First-principles data

Compound & Symmetry & System & Theory & Remark & Result & experimental value \\
\hline
BiMg$_2$VO$_6$ & Pnma, orthorhombic & - & r²SCAN+rVV10, corrected for spin-orbit coupling & - & calculated smallest direct band-gap energy E$_g$,dir 3.51 eV & - \\
211 MAX phase Ta$_2$AlC & - & - & PBE & - & bulk elastic modulus 195 GPa & bulk modulus = 251 GPa (by compression in a diamond-anvil cell) \\
Li$_3$BO$_3$ & P2$_1$/c, monoclinic & - & r2SCAN & - & ε$_{inf}$ 2.54 & - \\
NaCl-type LuN & - & - & optB86b-vdW & - & mean atomic volume 13 Å³ per atom & volume = 13.53 Å³/atom (diffraction) \\
hexagonal La$_2$O$_2$S & P$\bar{3}$m1, trigonal & using the r²SCAN-relaxed structure & r²SCANh & - & calculated band-gap energy 4.0 eV & - \\
spinel CdFe$_2$O$_4$ & - & based on the r²SCAN + U crystal structure & PBE0 & - & calculated smallest direct band-gap energy E$_g$,dir 4.21 eV & CdFe2O4 (alloy, Fd-3m): smallest direct gap = 2.1 eV (film, 130 nm, optical absorption) \\
BaFe$_2$Se$_3$ & Pnma, orthorhombic & - & PBE & - & ΔE$_f$ -0.9 eV/atom & - \\
Cs$_2$CuCl$_4$ & Pnma, orthorhombic & - & HSE06 & - & m$_{spin}$(Cu) 0.68 μ_B & - \\
2H-MoSe$_2$ & P6$_3$/mmc, hexagonal & - & PBE+D3 & - & bulk elastic modulus 55 GPa & bulk modulus = 45.7 GPa (2H, high-pressure X-ray diffraction) \\
alpha-AlO(OH) & - & - & HSE06 & - & effective isotropic shear modulus μ 121 GPa; orientation-averaged Young's modulus 287 GPa; ν$_{iso}$ 0.192; elastic stiffness coefficient c$_{11}$ 336 GPa; elastic stiffness coefficient c$_{12}$ 97.2 GPa; elastic stiffness coefficient c$_{13}$ 70.5 GPa & shear modulus = 117.2 GPa (by Brillouin spectroscopy, on a single crystal) \\
titanite (CaTiSiO$_5$) & C2/c, monoclinic & - & RPBE & - & bulk elastic modulus 112 GPa & bulk modulus = 131.4 GPa (titanite A2/a, isothermal, high-pressure A2/a phase, fit to data above 3.6 GPa, K' fixed at 4, high-pressure X-ray diffraction) \\
scheelite-type NaIO$_4$ & - & - & r²SCAN+rVV10, corrected for spin-orbit coupling & - & ΔE$_f$ -0.7 eV/atom & formation enthalpy = -429.3 kJ/mol (298.15 K) \\
β-GaS & P6$_3$/mmc, hexagonal & using the r2SCAN-rVV10 relaxed structure & HISS & - & calculated band-gap energy 2.6 eV & band gap = 2.59 eV (hexagonal, indirect) \\
Ce$_3$Al & P6$_3$/mmc, hexagonal & - & r2SCAN & - & ΔE$_f$ -0.2 eV/atom & formation enthalpy = -108 kJ/mol (powder, 300 K, direct isoperibol calorimetry) \\
vacancy-ordered layered perovskite Cs$_3$Bi$_2$Br$_9$ & - & - & HSE06+D3 & - & ΔE$_f$ -1.4 eV/atom & - \\
B2 LuIr & - & - & BEEF-vdW & - & mean atomic volume 19 Å³ per atom & volume = 18.50 Å³/atom (diffraction) \\
Ca$_2$N & R$\bar{3}$m, rhombohedral & - & revTPSS, Reuss's bound, as under hydrostatic pressure & - & bulk elastic modulus 33 GPa & bulk modulus = 48.9 GPa (powder, synchrotron XRD in a diamond anvil cell without pressure medium) \\
B2 ScAg & - & - & AM05 & - & cell length a 3.387 Å & a = 3.412 Å (CsCl type, 298 K) \\
Ba3V2O8 & R-3m & - & vdW-DF3-opt2 & without LO-TO splitting & ω$_{max}$(Γ) 851 1/cm & - \\
K$_2$Au$_2$SnS$_4$ & P$\bar{1}$, triclinic & - & revPBE+D3 & - & mean atomic volume 26 Å³ per atom & volume = 26.85 Å³/atom (diffraction) \\
Li$_2$B$_4$O$_7$ & I4$_1$cd, tetragonal & - & rVV10 & - & bulk elastic modulus 41 GPa & - \\
ZnSb2O6 & P42/mnm & - & rVV10 & - & ΔE$_f$ -1.5 eV/atom & - \\
α-Mg$_3$Bi$_2$ & - & - & revPBE & - & mean atomic volume 29 Å³ per atom & - \\
Cs$_2$Ba$_3$(P$_2$O$_7$)$_2$ & P2$_1$2$_1$2$_1$, orthorhombic & using the r²SCAN-relaxed structure & DD-RSH-CAM with r²SCAN's spin-orbit coupling & - & calculated band-gap energy 9.2 eV & - \\
Cr3Ir & Pm-3n & - & MS2 & - & ΔE$_f$ -0.1 eV/atom & - \\
α-Co$_2$SiO$_4$ & - & - & r²SCANh & - & effective isotropic shear modulus μ 66.5 GPa; orientation-averaged Young's modulus 175 GPa; ν$_{iso}$ 0.312; elastic stiffness coefficient c$_{11}$ 207 GPa; elastic stiffness coefficient c$_{12}$ 106 GPa; elastic stiffness coefficient c$_{13}$ 109 GPa & shear modulus = 62 GPa (ultrasonic resonance), Poisson's ratio = 0.316 (olivine, single crystal, 298 K, Hill average of single-crystal constants, resonance) \\
H-phase Ti$_2$AlC & - & - & BEEF-vdW & - & elastic stiffness coefficient c$_{33}$ 276 GPa; elastic stiffness coefficient c$_{44}$ 112 GPa; elastic stiffness coefficient c$_{66}$ 120 GPa & - \\
rock-salt YN & - & - & HSE06 & - & calculated smallest direct band-gap energy E$_g$,dir 1.54 eV & smallest direct gap = 1.45 eV (powder, optical absorption edge) \\
LaPdBi & F-43m & - & HSE06, corrected for spin-orbit coupling & - & calculated smallest direct band-gap energy E$_g$,dir 0.70 eV & - \\
hcp Hf & P63/mmc & - & LDA & - & elastic stiffness coefficient c$_{33}$ 215 GPa; elastic stiffness coefficient c$_{44}$ 46.4 GPa; elastic stiffness coefficient c$_{66}$ 57.0 GPa & C33 = 196.9 GPa (single crystal, 300 K), C44 = 55.7 GPa (hexagonal, single crystal, 293 K), C66 = 57.2 GPa (hcp, single crystal, 73 K, contains 4.1 mass% Zr) \\
tetragonal TlInSe$_2$ & - & - & PBEsol & - & calculated smallest direct band-gap energy E$_g$,dir 0.40 eV & smallest direct gap = 1.36 eV (TlSe type, single crystal, forbidden direct transition, extrapolated to zero pressure, optical absorption) \\
YAl2 & Fd-3m & - & LDA & - & bulk elastic modulus 89 GPa & bulk modulus = 80 GPa \\